Calculated properties

Measurements on LiGaO2 (orthorhombic, Pna21) find a band gap of 5.6 eV. With DFT (LDA), we obtain for LiGaO2 (#141) a calculated band-gap energy of 3.37 eV.

In the lab, unstrained CdTe (F-43m) shows a band gap of 1.4 eV (298 K, direct). With DFT-HSE06, we obtain for zinc-blende CdTe (#216) ((110) in-plane biaxial strain of -1.5%) a calculated band-gap energy of 1.31 eV.

Calculations on BaTiF6 (#166) with GW (G0W0@PBE) yield a calculated band-gap energy of 8.13 eV.

Experiment gives unstrained LaAl2 (Fd-3m) a band gap of 0 eV (a metal, no gap). With LAK, we obtain for LaAl2 (Fd-3m) (on the lattice of CaAl2) a calculated band-gap energy of 0.00 eV.

In experiments on unstrained AlP (zincblende, F-43m), the band gap is 2.43 eV (300 K, indirect). Calculations on zinc-blende AlP (F-43m) (-1% uniaxial strain along [111]) with WC yield a calculated band-gap energy of 1.38 eV.

Calculations on NaHF2 (#166) (under 4 GPa) with PBE0 yield a calculated band-gap energy of 10.32 eV.

Calculations on YAg2B2C (#139) (in the YNi2B2C lattice) with DFT-PBEsol yield a calculated band-gap energy of 0.00 eV.

Calculations on HfWC2 (#164) (in the HfTaC2 lattice) with DFT-PBE yield a calculated band-gap energy of 0.00 eV.